DFT results

Formula	Space group	System	Method	Remark	Result	measured
Ga1 In1 O3	Cm	+3% (100) biaxial strain	GGA-PBE	-	a-axis length 12.05 angstrom; unit-cell edge length b 3.323 angstrom; c-axis lattice parameter 6.639 angstrom; crystal density 6.073 g/cc; mean nearest-neighbour distance 1.987 angstrom; shortest Ga–X distance (X in the first shell) 1.909 angstrom	-
Ge1 S1 Se1 Sn1	Pmc21	+2% (001) biaxial strain	optB88-vdW	-	hole eff. mass (directional harmonic avg.) 0.463 m_0; strain energy per atom 4.441 meV per atom; average in-plane stress (σ_xx + σ_yy)/2 (tensile > 0) 1.282 GPa	-
wurtzite SiGe	P63mc	-	GGA-PBEsol	-	crystal density 3.943 g/cc; mean nearest-neighbour distance 2.393 angstrom; a-axis length 3.900 angstrom; c-axis lattice parameter 6.439 angstrom; shortest distance between silicon and a neighbouring atom 2.393 angstrom	-
As1 B1 In1 Sb1	P3m1	-	PBE+D3	-	lowest zone-centre optic mode frequency (negative when imaginary) 39.00 cm^-1	-
Al1 Ga1 In3 N5	Cm	-	LDA	-	hole eff. mass (directional harmonic avg.) 0.658 m_0	-
ordered W0.5Mo0.5O3	Pm	-	HSE	-	calculated energy band gap 2.56 eV	-
S3 Se1 V1 W1	P3m1	uniaxial strain ε = +2% along [11-20]	LDA	-	magnetic moment 0.11 μB per atom	-
hexagonal close-packed elemental cadmium	-	+2% (0001) biaxial strain	LDA	-	DOS near E_F (about ±0.2 eV) 0.246 states/eV per atom; average in-plane stress (σ_xx + σ_yy)/2 (tensile > 0) 3.241 GPa	-
C1 Si9	I-4	-	GLLB-SC	-	hole eff. mass (directional harmonic avg.) 0.371 m_0	-
Ge1 O8 Si2 Sn1	P2/m	-	GGA-PBE	doubtful: it includes the strain energy of another functional's geometry	enthalpy of formation -2.02 eV per atom	-
Ni4InBi	F-43m	-	WC	-	enthalpy of formation 0.18 eV per atom	-
V2W3	C2/m	+2.4% uniaxial strain along [001]	GGA-PBE	-	DOS near E_F (about ±0.2 eV) 0.601 states/eV per atom	-
Fe1 Ni3	R-3m	+2% (0001) biaxial strain	LAK	-	DOS near E_F (about ±0.2 eV) 0.876 states/eV per atom; avg. Fermi velocity v_F 3.744 10⁵ m/s; spin polarisation of the electronic states near the Fermi level -71.01 %; largest on-site spin moment 2.928 μ_B	unstrained Fe1 Ni3 (Cu3Au type, Pm-3m): ordered moment 2.99 μB (for Fe, ordered state)
Al1 Ga1 In1 P3	P3m1	-	GGA-PBE	without LO-TO splitting	highest-frequency Γ mode without LO–TO splitting 421 cm^-1	-
Cl6 Ge1 Zn1	-	nanosheet, using the ZnGeBr6 cell parameters	GGA-PBE	-	E_vac − E_VBM 7.93 eV	-
half-Heusler lithium zinc phosphide	-	uniaxial strain ε = +0.75% along [110]	PET-MAD-S 1.6 (machine-learned potential)	-	mean atomic volume 15.6 Å3/atom	unstrained LiZnP (F-43m): volume 16.08 Å³/atom (diffraction)
anhydrous magnesium chloride	Cmcm	-	GW (G0W0@PBE)	-	calculated E_g^dir 6.775 eV	MgCl2 (R-3m): band gap 7.5 eV (estimated from Cl K X-ray emission and absorption spectra)
C1 Ge3 Pb4	Amm2	-	LDA	-	DOS near E_F (about ±0.2 eV) 0.214 states/eV per atom; modulus of rigidity (Hill average) 25.39 GPa; Hill-averaged Young's modulus 65.88 GPa; ν_VRH 0.297; longitudinal acoustic velocity (polycrystalline average) 3.231 km s⁻¹; transverse acoustic velocity v_T in polycrystalline form 1.735 km s⁻¹	-
TiSiO4	P-3m1	on the lattice of GeSiO4	BLYP	-	hole eff. mass (directional harmonic avg.) 1.116 m_0	-
Ca3 O4 Zn1	Pm-3m	-	SCAN	-	hole eff. mass (directional harmonic avg.) 1.073 m_0; E − E(Imm2) -55.69 meV per atom	-
ordered GeS0.5Se0.5	P21/m	-	rev-vdW-DF2	-	mean atomic volume 22.2 Å3/atom	-
Ge6 Pb1 Si5	Cm	-	LAK	-	hole eff. mass (directional harmonic avg.) 0.140 m_0	-
MoCoNi2	Pmmm	on the lattice of MnCoNi2	GGA-PBEsol	-	DOS near E_F (about ±0.4 eV) 1.245 states/eV per atom; largest on-site spin moment 0.760 μ_B	-
ordered HfS1.25Te0.75	Cm	-	PET-OMat-S (machine-learned potential)	-	modulus of rigidity (Hill average) 23.75 GPa; Hill-averaged Young's modulus 59.00 GPa; ν_VRH 0.242; longitudinal acoustic velocity (polycrystalline average) 3.254 km s⁻¹; transverse acoustic velocity v_T in polycrystalline form 1.899 km s⁻¹; Debye temperature Θ_D from the average sound velocity 210.6 K	-